HSE gives trigonal Cs2LiInCl6 (P-3m1) a calculated electronic band gap of 5.06 eV.
HSE predicts that 2H-tungsten sulfoselenide has a calculated electronic band gap of 1.46 eV. In the lab, WSeS (P3m1) shows an optical gap of 1.89 eV (film, 1 layer, 4 K, reflectance contrast and photoluminescence).
r²SCAN gives CsYbI3 (Pnma) a calculated electronic band gap of 1.37 eV.
G0W0 with spin-orbit coupling predicts that LuMg2TaN4 (P2/c) has a calculated electronic band gap of 1.79 eV.
HSE gives monoclinic lutetium tantalate (LuTaO4) (P2_1) a calculated electronic band gap of 5.27 eV.
r²SCAN gives hexagonal Sc3Hf2Ga3 (P6_3/mcm) (no spin) a calculated electronic band gap of 0.00 eV.
r²SCAN gives orthorhombic Y2ScC4S (Imm2) a calculated electronic band gap of 0.00 eV.
r²SCANh predicts that La5Lu3Hf8O28 (R32) has a calculated electronic band gap of 5.32 eV.
GGA-PBE gives orthorhombic MnCoP (Pnma) a calculated electronic band gap of 0.00 eV.
HSE predicts that ScOF (Cmcm) has a calculated electronic band gap of 6.53 eV.
r²SCAN+U gives monoclinic AgCd2Ti2F14 (P2_1) a calculated electronic band gap of 0.90 eV.
HSE predicts that tetragonal NbNTe (P4/nmm) has a calculated electronic band gap of 0.00 eV.